Simulation summary

| Compound | Symmetry | Case | Method | Remark | Calculated direct gap E$_g$,dir [eV] | lab value |
|---|---|---|---|---|---|---|
| orthorhombic LiLa$_2$O$_3$H | Immm, #71 | - | HSE06 | - | 3.974 | - |
| CdSnO3 | Pnma | - | HSE06 | - | 2.610 | band gap 3.0 eV (powder) |
| monoclinic RbSiH$_3$ | P2$_1$/m, #11 | - | LDA | - | 2.080 | - |
| trigonal MgCd$_3$Se$_3$Te | P3m1, #156 | (11-20) surface, 8.7 Å film | r²SCAN | - | 2.052 | - |
| trigonal TaWN$_2$ | P3m1, #156 | (11-20) surface, 7.5 Å film | HSE06 | doubtful: the cells may differ in a second way, such as a distortion that only some of them made, so their differences needn't come from the stated change | 0.170 | - |
| monoclinic InAlPSb | Cc, #9 | (010) surface, 8.5 Å film | GW (G₀W₀@r2SCAN) | - | 2.390 | - |
| In$_2$HfO$_5$ | - | (001) surface slab, about 11 Å thick (on the ordered crystal's own axes), with Sc for the outermost In | r²SCAN | - | 3.566 | - |
| monoclinic Sn$_3$Se$_4$ | C2/m, #12 | (001) surface, 6.2 Å film | PBEsol | - | 0.825 | - |